{"formula": "Nb₂CaO₄", "sg": "Pbcm, No. 57", "xc": "r2SCAN meta-GGA", "calculated direct band gap [eV]": 1.78}
{"formula": "HgTlKS₂", "sg": "P2/c, No. 13", "xc": "r2SCAN+rVV10", "calculated direct band gap [eV]": 1.67, "calculated band gap with SOC [eV]": 1.58}
{"formula": "SrLaMnSnO6", "sg": "P1", "xc": "r2SCAN+U", "calculated direct band gap [eV]": 1.16, "calculated band gap with SOC [eV]": 0.95}
{"formula": "orthorhombic-I ZrO₂", "sg": "Pbca, No. 61", "xc": "r2SCAN meta-GGA", "calculated direct band gap [eV]": 4.41, "experiment": "ZrO2 (monoclinic, P21/c): smallest direct gap 5.3 eV (electron energy loss spectroscopy)"}
{"formula": "IrFeZnO₆", "sg": "P3̄1c, No. 163", "xc": "r2SCAN meta-GGA", "calculated direct band gap [eV]": 0.48, "calculated band gap with SOC [eV]": 0.22}
{"formula": "SnIn₂O₅", "sg": "Cmcm, No. 63", "xc": "r2SCAN meta-GGA", "calculated direct band gap [eV]": 2.07, "calculated band gap with SOC [eV]": 1.99}
{"formula": "Sn₃PbTe₄", "sg": "Cmmm, No. 65", "xc": "r2SCAN+rVV10", "calculated direct band gap [eV]": 0.10, "calculated band gap with SOC [eV]": 0.00}
{"formula": "Cu2MgSiSe2S2", "sg": "C2", "xc": "r2SCAN meta-GGA", "calculated direct band gap [eV]": 1.68}
{"formula": "BaCrP₂O₈", "sg": "C2/m, No. 12", "xc": "r2SCAN meta-GGA", "calculated direct band gap [eV]": 0.55}
{"formula": "Pt₂Ba₅O₉", "sg": "P321, No. 150", "xc": "r2SCAN meta-GGA", "calculated direct band gap [eV]": 2.42, "calculated band gap with SOC [eV]": 2.28}
{"formula": "AgNiS₂O₈", "sg": "P1̄, No. 2", "xc": "r2SCAN meta-GGA", "calculated direct band gap [eV]": 0.58}
{"formula": "PdBa₂F₆", "sg": "Cmce, No. 64", "xc": "r2SCAN meta-GGA", "calculated direct band gap [eV]": 2.21}
{"formula": "CrSbS₃", "sg": "P2₁/m, No. 11", "xc": "r2SCAN+rVV10", "calculated direct band gap [eV]": 0.69, "calculated band gap with SOC [eV]": 0.39, "experiment": "CrSbS3 (Pnma): band gap 0.9 eV (resistivity against temperature)"}
{"formula": "C₁₆H₁₄N₄O₆", "sg": "P2₁/c, No. 14", "xc": "r2SCAN+rVV10", "calculated direct band gap [eV]": 1.55}
{"formula": "Te₂O₅", "sg": "P2₁, No. 4", "xc": "r2SCAN meta-GGA", "calculated direct band gap [eV]": 2.58, "calculated band gap with SOC [eV]": 2.41}
{"formula": "orthorhombic CaGeO₃ perovskite", "xc": "r2SCAN meta-GGA", "calculated direct band gap [eV]": 2.96}
{"formula": "CuNi₂P₂O₈", "sg": "P2₁/c, No. 14", "xc": "r2SCAN+U", "calculated direct band gap [eV]": 1.75}
{"formula": "WO₃", "sg": "P4̄2₁m, No. 113", "xc": "r2SCAN meta-GGA", "calculated direct band gap [eV]": 1.63, "calculated band gap with SOC [eV]": 1.56, "experiment": "WO3 (P21/c): smallest direct gap 3.5 eV (direct optical gap, photoelectrochemical); WO3 (phase not stated): band gap 2.7 eV (indirect, approximate)"}
{"formula": "Y₂GeO₅", "sg": "C2/c, No. 15", "xc": "r2SCAN meta-GGA", "calculated direct band gap [eV]": 4.82}
{"formula": "VZn₂BiO₆", "sg": "P1̄, No. 2", "xc": "r2SCAN meta-GGA", "calculated direct band gap [eV]": 3.02, "calculated band gap with SOC [eV]": 2.99, "experiment": "band gap 2.4 eV (powder, diffuse reflectance)"}
{"formula": "EuF₂", "sg": "Fm3̄m, No. 225", "xc": "r2SCAN meta-GGA", "calculated direct band gap [eV]": 0.15}
{"formula": "FeCrP", "sg": "Pnma, No. 62", "xc": "r2SCAN meta-GGA", "calculated direct band gap [eV]": 0.67}
{"formula": "MgLa₂GeO₆", "sg": "R3̄, No. 148", "xc": "r2SCAN meta-GGA", "calculated direct band gap [eV]": 5.00}
{"formula": "IrAs₁.₅P₁.₅", "sg": "Im3̄, No. 204", "case": "random alloy", "xc": "HSE06 hybrid DFT", "calculated direct band gap [eV]": 1.23, "calculated bandgap bowing coefficient b [eV]": 0.08}
{"formula": "ZnMg₂SeS₂", "sg": "Cmc2₁, No. 36", "xc": "r2SCAN meta-GGA", "calculated direct band gap [eV]": 3.38}
{"formula": "Cu2ScO4", "sg": "I41/a", "xc": "r2SCAN meta-GGA", "calculated direct band gap [eV]": 0.43}
{"formula": "NbLa₃O₄Se₂F₂", "sg": "Pnma, No. 62", "xc": "r2SCAN meta-GGA", "calculated direct band gap [eV]": 2.00}
{"formula": "ZrGeO₄", "sg": "I4₁/a, No. 88", "xc": "r2SCAN meta-GGA", "calculated direct band gap [eV]": 4.73}
{"formula": "MgCr₃S₆O₂₄", "sg": "R3, No. 146", "xc": "r2SCAN meta-GGA", "calculated direct band gap [eV]": 0.10}
{"formula": "LiMnFeF6", "sg": "P321", "xc": "r2SCAN+U", "calculated direct band gap [eV]": 2.08}
{"formula": "C₃H₄KN₇O", "sg": "P2₁, No. 4", "xc": "r2SCAN+rVV10", "calculated direct band gap [eV]": 4.41}
{"formula": "TmHoGeBr₂", "sg": "P3m1, No. 156", "xc": "r2SCAN+rVV10", "remark": "4f levels left out", "calculated direct band gap [eV]": 0.69}